DFT results

trigonal HfSSe in P-3m1, P-3m1 chemical order, 38% hetero-pairs | LDA | calculated electronic band gap: 0.51 eV
In4PAs3 in R3m | PBE+D3(BJ) | calculated electronic band gap: 0.00 eV
orthorhombic CdZn2SnSe2Te2 in Cmm2 | PBE | formation energy per atom: -0.40 eV per atom
D03 Ni3Sn | PBEsol | mean density of states in a window of roughly ±0.2 eV centred on E_F: 0.732 states/eV per atom | average Fermi velocity: 4.529 10⁵ m/s
orthorhombic NaLi2F3 in Immm, P = 4.5 GPa | PBEsol | lowest zone-centre optic mode frequency (negative when imaginary): 66.73 cm^-1 | average electronic part of the relative permittivity: 2.026
monoclinic Ir2Al9 in P21/c | PET-OMat-S (machine-learned potential) | average volume per atom: 16.5 Å^3/atom; vs experimental value: volume 16.23 Å³/atom (diffraction)
BeSiCTe, sheet | RPBE+D3+SOC | formation energy per atom: 0.67 eV per atom
orthorhombic Pb3F5I in Cmc21, P = 4.5 GPa | rSCAN | average volume per atom: 18.1 Å^3/atom
cubic strontium tin oxide in Pm-3m, keeping the SrTiO3 lattice | PBEsol | VRH Poisson's ratio: 0.297 | v_L (polycrystal): 7.882 km s⁻¹ | v_t (polycrystal): 4.233 km s⁻¹ | Θ_D (elastic): 617.6 K
Ag4Cu3Al in Pmm2, +1% biaxial strain in the (100) plane | r²SCAN | average volume per atom: 15.0 Å^3/atom
tetragonal LiZn2Al2 in P4/nmm | PBEsol | average volume per atom: 17.3 Å^3/atom
monoclinic Rb8GaNbO8 in C2/m | PBE | average volume per atom: 23.7 Å^3/atom
hexagonal Pd6Ge2Si in P-6, +0.5% (0001) biaxial strain | BLYP | mean density of states in a window of roughly ±0.2 eV centred on E_F: 0.219 states/eV per atom
PbSnSTe in R3m | PBEsol | average volume per atom: 28.2 Å^3/atom
monoclinic Nb4AsP3 in C2, under uniaxial strain of +3% in the [010] direction | PBEsol | ΔE vs. the undeformed cell: 8.308 meV/atom | uniaxial stress σ (positive in tension): 5.626 GPa
rhombohedral ZrSi4N5 in R-3m | MACE-MPA-0 (machine-learned potential) | lowest zone-centre optic mode frequency (negative when imaginary): -305.7 cm^-1